HSE06 predicts that C40 VSi2 (P6222) has a volume of 12 Å³/atom. Measurements on it find a volume of 12.82 Å³/atom (diffraction).
PBEsol predicts that In2Te (R-3m) (at 4 GPa) has a volume of 27 Å³/atom.
optPBE-vdW predicts that TiIrSi2 (Pmc21) has a volume of 15 Å³/atom.
SCAN+rVV10 predicts that 3R graphite (C) (+1% uniaxial strain along [11-20]) has a volume of 9 Å³/atom. Measurements on unstrained C (R-3m) find a volume of 8.74 Å³/atom (diffraction).
PBEsol+D3 predicts that wurtzite InP (P63mc) (+0.5% uniaxial strain along [1-100]) has a volume of 25 Å³/atom. Experimentally, unstrained InP (F-43m) has a volume of 25.41 Å³/atom (diffraction).
r²SCAN predicts that ordered Sn0.25Si0.75 (Cmcm) (-1% biaxial strain in the (001) plane) has a volume of 23 Å³/atom.
r²SCAN predicts that MgInAlSe2S2 (C2) has a volume of 26 Å³/atom.
LDA gives PbGe2Si5 (Pmm2) a volume of 23 Å³/atom.